Calculated properties

CsCl-type NiAl, (1 1 0) surface plane, 22.3 Å film; WC (remark: doubtful: it includes the strain energy of another functional's geometry); surface energy: 1.75 J/m2
phi-AgIn₂, (1 0 1) surface plane, 6.7 Å film; DFT (PBE); work function: 4.00 eV
Sr2TiSnO6 [I4/m], (100) surface, 5.6 Å film; DFT (r2SCAN); electron affinity: 2.04 eV
HfNF [Pmn2₁]; optB88-vdW; volume: 13.5 Å³/atom
aragonite-type PbCO₃, (0 1 0) surface plane, 10.5 Å film; MACE-MPA-0 (machine-learned potential); surface energy: 0.32 J/m2
ordered Sn₀.₅Ge₀.₅Se₂ [I4̄], neutral vacant germanium site (Va_{Ge}), under +0.8% of biaxial strain in the (001) plane, 30-atom cell, from the pure elements; DFT (PBEsol); formation energy: 1.84 eV
SnSi2 [Cm]; DFT (PBEsol); formation energy: 0.12 eV/atom
double perovskite Ba₂ScNbO₆ [Fm3̄m], potassium incorporated on the barium sublattice (K_{Ba}), 1 in 6; DFT (LDA); substitution energy: 4.39 eV
SnPtSSe₃ [P3m1], antimony incorporated on the selenium sublattice (Sb_{Se}) (site 1 of 3), 1 in 12; PBE+rVV10L (remark: doubtful: it includes the strain energy of another functional's geometry); substitution energy: 0.31 eV
wurtzite AlAs, neutral arsenic self-interstitial (Asᵢ), 36-atom cell, Al-rich; DFT (PBEsol) (remark: doubtful: it includes the strain energy of another functional's geometry); formation energy: 3.34 eV
SiO₂ [Pna2₁], (0 1 0) surface plane, 10.6 Å film; DFT (r2SCAN); electron affinity: 4.01 eV; vs expt.: SiO2 (amorphous): electron affinity = 0.9 eV (298 K)
awaruite (Ni₃Fe); DFT (PBEsol); density of states within about 0.2 eV of the Fermi level: 0.757 states/eV per atom; spin polarisation near the Fermi level: -58.88 %; largest spin moment on one atom: 2.828 μB; vs expt.: ordered moment = 2.97 μB (Cu3Au type, for Fe, ordered, neutron diffraction)
Hf3Si3P8 [Imm2], Ta substituting for Hf (site 1 of 2), 1 in 6; DFT (LDA); density of states within about 0.4 eV of the Fermi level: 0.362 states/eV per atom
Zn₂SnSiO₆ [R3]; SCAN; computed band gap: 2.92 eV
α-PbO2-type SnO2 [Pbcn]; SevenNet-0 (machine-learned potential); formation energy: -1.67 eV/atom; vs expt.: SnO2 (P42/mnm): formation enthalpy = -580.9 kJ/mol (298 K, Barin thermochemical tables)
β-Si₃N₄ [P6₃/m], (0001) surface plane, 4.4 Å film; PBEsol+D3; computed smallest direct gap: 1.270 eV; vs expt.: bulk Si3N4 (c (cubic), Fd-3m): band gap = 4.8 eV